Computed values

According to HSEsol, a (11-20)-oriented bismuth antimonide surface (R3m, #160) (6.7-Å-thick slab) (remark: doubtful: the step to a band edge, which was taken from another method's bands, may not hold here) has an E_vac − E_CBM of 4.3 eV.
According to GGA-PBEsol, Hf2GeSi3N8 (Pm, #6) has a calculated E_gap of 2.2 eV.
At the GGA-PBEsol level, a (100)-oriented CdHgS2 surface (Pmn2_1, #31) (6.2-Å-thick slab) shows a surface formation energy of 0.3 J/m^2.
According to rev-vdW-DF2, a (110)-oriented MoReS2Te2 surface (Imm2, #44) (5.1-Å-thick slab) (remark: doubtful: it includes the strain energy of another functional's geometry) has a surface formation energy of 0.7 J/m^2.
At the PBE0@PBE level, a nanosheet of In2GaSb3Te9 (remark: doubtful) shows a VBM depth below vacuum of 5.5 eV.
According to HSE06@PBE, a (11-20)-oriented CdZnSeTe surface (P3m1, #156) (6.5-Å-thick slab) has a calculated E_gap of 2.5 eV.
At the SCAN level, the (101) surface of KInTe2 (I4/mcm) (11.3 Å film) shows a VBM depth below vacuum of 5.0 eV.
At the GFN1-xTB (tight binding) level, Al4PAs3 (Pm, #6) shows a bulk modulus B0 of 68 GPa.
At the GGA-PBEsol level, a (110)-oriented HfIrSi2 surface (Pmn2_1, #31) (9.9-Å-thick slab) (remark: doubtful: it includes the strain energy of another functional's geometry) shows a surface formation energy of 1.6 J/m^2.
According to DFT-LDA, a nanosheet of α-lead(II) oxide (P4/nmm, #129) (3L) has a calculated E_gap of 1.6 eV. In the lab, bulk PbO (P4/nmm) shows a band gap of 1.94 eV (300 K, optical absorption).
At the GGA-PBEsol level, the (10-10) surface of PbSnS2 (R-3m) (5.9 Å film) shows a calculated E_gap of 0.5 eV. Experimentally, bulk PbSnS2 (Pnma) has an optical gap of 1.05 eV.
At the HSE06 hybrid DFT level, a (11-20)-oriented TiSiC2 surface (P3m1, #156) (8.0-Å-thick slab) shows a calculated lowest direct bandgap of 1.465 eV.
According to GGA-PBEsol, a (001)-oriented TaFeP surface (Pnma, #62) (3.4-Å-thick slab) (remark: doubtful) has a N(E) within ~0.2 eV of EF of 1.212 states/eV per atom.
At the PW91 level, a (111)-oriented alpha-iron surface (7.3-Å-thick slab) shows a N(E) within ~0.2 eV of EF of 0.940 states/eV per atom, a near-EF spin polarization of -42.95 % and a largest local spin magnetic moment μ_spin of 3.063 μB.
According to SevenNet-l3i5 (machine-learned potential), the point defect B_N (site 2 of 3) in HfZrTiN3 (C2, #5) (1 out of 15) has a substitution energy of 2.0 eV.
According to GGA-PBEsol, the point defect B_Si in alpha-quartz silica (1 out of 9) has a substitution energy of 4.2 eV.
At the PBE+D3(BJ) level, a nanosheet of CdSnS3 (R3m, #160) (3L) shows a cleavage energy of 0.5 J/m^2.
According to HSE06 hybrid DFT, a (10-10)-oriented 4H-silicon carbide surface (5.3-Å-thick slab passivated with hydrogen) has a calculated E_gap of 4.2 eV. Experiment gives bulk SiC (4H, P63mc) a band gap of 3.27 eV (indirect, exciton gap).
According to PET-OMat-S (machine-learned potential), a (11-20)-oriented AlCu surface (P-6m2, #187) (6.9-Å-thick slab) has a surface formation energy of 1.2 J/m^2.
At the GGA-PBE level, a sheet of HfTiS2Se2 (Pm) (1 layer) (remark: doubtful: it includes the strain energy of another functional's geometry) shows an E_f of -1.3 eV per atom.
At the r2SCAN meta-GGA level, a (11-20)-oriented In3GaN4 surface (R3m, #160) (5.2-Å-thick slab) shows a VBM depth below vacuum of 5.3 eV.
According to PET-OMAD-S (machine-learned potential), a neutral Ba vacancy in Ba (Im-3m) (32-atom cell, from the pure elements) has a ΔEf of 0.7 eV.
At the r2SCAN meta-GGA level, the point defect Pd_Ni (site 2 of 3) in Co3Pt2Ni3 (Pmmm, #47) (16.7% Pd doping) shows a N(E) within ~0.4 eV of EF of 0.827 states/eV per atom, a near-EF spin polarization of -67.94 %, a total spin moment per cell of 17.98 μB and a largest local spin magnetic moment μ_spin of 2.124 μB.
At the GGA-PBEsol level, CdTaVO6 (Cm) (remark: doubtful) shows a CBM effective mass of 2.64 m₀.